DFT results

beta-iron monoboride / PET-OMat-S (machine-learned potential) / volume: 8.0 Å³/atom; vs observed: volume = 8.23 Å³/atom (300 K, diffraction)
niobia (Nb2O5) [Pmmn, orthorhombic], +0.75% equibiaxial strain in (010) / r2SCAN meta-GGA / volume: 14.1 Å³/atom; vs observed: unstrained Nb2O5 (C2/c): volume = 11.91 Å³/atom (diffraction)
antifluorite lithia / GGA-PBE / volume: 8.5 Å³/atom; vs observed: volume = 8.18 Å³/atom (diffraction)
CoNi2Ru2Si10 [R3m, rhombohedral], pressurized to 12 GPa / GGA-PBEsol / volume: 12.8 Å³/atom